Simulation summary

formula & symmetry & system & method & remark & result & measured \\
\hline
Ir$_3$Co(100) & Imm2, #44 & 4.0-Å-thick slab & vdW-DF-C09 & doubtful: it includes the strain energy of another functional's geometry & surface energy 3.9 J/m² & - \\
ZrSn$_4$S$_4$Se$_6$ & P3m1, #156 & - & DD-r2SCANH & - & theoretical maximum gap around the Fermi energy 1.307 eV; theoretical E$_{LUMO}$ − E$_{HOMO}$ 1.307 eV & - \\
Ta$_2$NbRu$_2$Cu & - & (110)-oriented slab, t ≈ 8 Å, outermost Ru atoms replaced with Ir & LDA & - & density of states within about 0.2 eV of the Fermi energy 0.744 states/eV per atom & - \\
Mg$_3$Y$_3$IrZn$_2$(10-10) & P-62m, #189 & 18.5-Å-thick slab & r²SCAN & - & average nearest-neighbor distance ⟨d$_{NN}$⟩ 2.806 Å; geometric slab thickness excluding atomic radii 17.30 Å; minimum nearest-neighbour distance 2.686 Å & - \\
HfAu5 & Cmmm & (010) surface, 18.1 Å film & vdW-DF-C09 & - & theoretical electronic band gap 0.0 eV & - \\
Ta$_5$NbMo$_6$(001) & Immm, #71 & 13.5-Å-thick slab & PET-OMat-S (machine-learned potential) & - & surface energy 2.6 J/m² & - \\
Ca$_2$Ir$_3$RhP$_4$ & C222, #21 & - & HSE12s & - & density of states within about 0.4 eV of the Fermi energy 0.288 states/eV per atom & - \\
Fe$_{14}$CoSi & Cmmm, #65 & - & r²SCAN & - & density of states within about 0.4 eV of the Fermi energy 0.554 states/eV per atom; spin polarization around the Fermi energy -39.40 %; highest spin moment of any atom 2.786 μ_B & - \\
Sn$_3$O$_4$ & P2$_1$/c, #14 & $\mathrm{Si_{Sn}}$ (3-fold site), substituted fraction x = 1/12 & HSE12 & - & theoretical maximum gap around the Fermi energy 2.058 eV; theoretical E$_{LUMO}$ − E$_{HOMO}$ 2.058 eV & Sn3O4 (P21/c): band gap = 2.46 eV (powder, nanostructure, UV-vis diffuse reflectance) \\
PbCl2-type EuCl$_2$ & - & $\mathrm{V_{Cl}}^{0}$ (12-fold site), supercell of 24 atoms, under europium-rich conditions & GGA-PBEsol & - & defect formation enthalpy ΔH$_f$ 0.4 eV & - \\
Pd2Ag5 & C2/m & neutral Ag vacancy (site 3 of 3), 28-atom cell, Ag-rich & optB88-vdW & doubtful: it includes the strain energy of another functional's geometry & defect formation enthalpy ΔH$_f$ 0.9 eV & - \\
Ti$_2$Pt$_2$GeSi & R3m, #160 & - & r2SCAN+D3(BJ)-ATM & - & theoretical maximum gap around the Fermi energy 1.079 eV; theoretical E$_{LUMO}$ − E$_{HOMO}$ 1.079 eV & - \\
Cu$_4$Ge & P4/nbm, #125 & - & r²SCAN & - & bulk elastic modulus 127 GPa & - \\
Ba$_4$HfSn$_3$O$_{12}$ & R-3m, #166 & - & N12 & doubtful: it includes the strain energy of another functional's geometry & formation energy -2.5 eV atom⁻¹ & - \\
Sn$_3$S$_4$Se$_2$ & C2/m, #12 & two-dimensional (2D) nanosheet, 2L & r2SCAN+D3(BJ) & - & electron affinity 5.2 eV & - \\
Pt$_2$CoRu$_5$Al$_8$ & I4/mmm, #139 & - & GGA-PBEsol & - & theoretical electronic band gap 0.0 eV & - \\
TaVRuAl & F-43m, #216 & neutral vanadium antisite on the Ru site, 32-site supercell & GGA-PBEsol & doubtful: the moment doesn't fit the electron count, so bands are partly filled on this k-mesh & density of states within about 0.4 eV of the Fermi energy 0.486 states/eV per atom; spin polarization around the Fermi energy -0.32 %; total spin moment per cell 19.93 μ_B; highest spin moment of any atom 1.891 μ_B & - \\
La$_4$Bi$_3$Te & I4/mmm, #139 & $\mathrm{Ge_{Bi}}$ (site 1 of 2), substituted fraction x = 1/12 & r2SCAN+rVV10 & - & density of states within about 0.4 eV of the Fermi energy 0.286 states/eV per atom & - \\
Pd$_2$P(111) & Fm-3m, #225 & 19.6-Å-thick slab & AM05 & doubtful: it includes the strain energy of another functional's geometry & surface energy 0.9 J/m² & - \\
In4AsSb3 & Pmm2 & - & r²SCAN & - & unit-cell edge length a 4.558 Å; b 9.137 Å; lattice constant c 6.432 Å & - \\
Sr$_3$In$_4$Al$_2$(010) & C2/m, #12 & 9.7-Å-thick slab & MACE-MPA-0 (machine-learned potential) & - & surface energy 0.7 J/m² & - \\
Ti$_5$V$_7$ & P-3m1, #164 & - & MEAM (force field) & - & cell volume per atom 15 Å3/atom & - \\
LaCoC$_2$ & Amm2, #38 & - & MGGAC & - & density of states within about 0.4 eV of the Fermi energy 0.393 states/eV per atom & - \\
BaCaSn & - & (001) film, about 10 Å thick, with Mg for the outermost Ba & r²SCAN & - & ionisation energy 3.2 eV & - \\